Calculated properties

| Formula | Symmetry | System | observed | Method | Remark | ω_max(Γ) [1/cm] |
|---|---|---|---|---|---|---|
| 2H-tin disulfide | #164 | +1.6% biaxial strain in the (10-10) plane | unstrained SnS2 (P-3m1): highest zone-centre phonon 339 cm⁻¹ (single crystal, room-temperature far-infrared reflectivity) | HSE06+D3 | without LO-TO splitting | 351 |